DFT results

crystal & symmetry & case & method & remark & volume [A^3/atom] & experimental value \\
\hline
In2MnAlO6 & P-6m2 & 1 + 1 superlattice & DFT (PBEsol) & - & 11 & - \\
Au3CuSn4 & P2/m & - & PBE+D3(BJ) & - & 22 & - \\
ordered TaMo0.5W0.5N2 & P-6m2, #187 & 2/2 superlattice & DFT (PBEsol) & - & 10 & - \\
CuRuRhNiAl4 & Pm, #6 & 2/2 superlattice & DFT (PBEsol) & - & 13 & - \\
PdCoGeSi & Pm, #6 & - & DFT (PBEsol) & - & 14 & - \\
NiPdGeSi & Pm, #6 & 2/2 superlattice & WC & - & 14 & - \\
In3GaTe2S2 & P3m1 & - & r2SCAN+D3(BJ) & - & 30 & - \\
ordered Hf0.5Ti0.5H2 & P4/mmm, #123 & 1/1 superlattice & MACE-MPA-0 (machine-learned potential) & doubtful: it relaxed to a cell whose proportions differ from the given one's by over 8% & 8 & - \\
In3AlAs4 & Amm2 & - & DFT (PBE) & - & 28 & - \\
La2ScAlO6 & P4/mmm, #123 & 1/1 superlattice & SevenNet-0 (machine-learned potential) & - & 12 & - \\
Ta2CN & P-6m2, #187 & 1/1 superlattice & BLYP & - & 12 & - \\
ordered Hf0.5Zr0.5C & P-6m2, #187 & - & DFT (PBE) & - & 13 & - \\
NbTe4 & P4/mcc & - & PET-OMat-S (machine-learned potential) & - & 30 & volume 27.67 Å³/atom (diffraction) \\
CsSnIBr2 perovskite & P4/mmm, #123 & - & PET-OMat-S (machine-learned potential) & - & 44 & - \\
LuZr & P-6m2, #187 & 3/3 superlattice & MACE-MPA-0 (machine-learned potential) & - & 26 & - \\
ordered Na0.5Li0.5NbO3 & R3, #146 & 2/2 superlattice & vdW-DF-C09 & - & 11 & - \\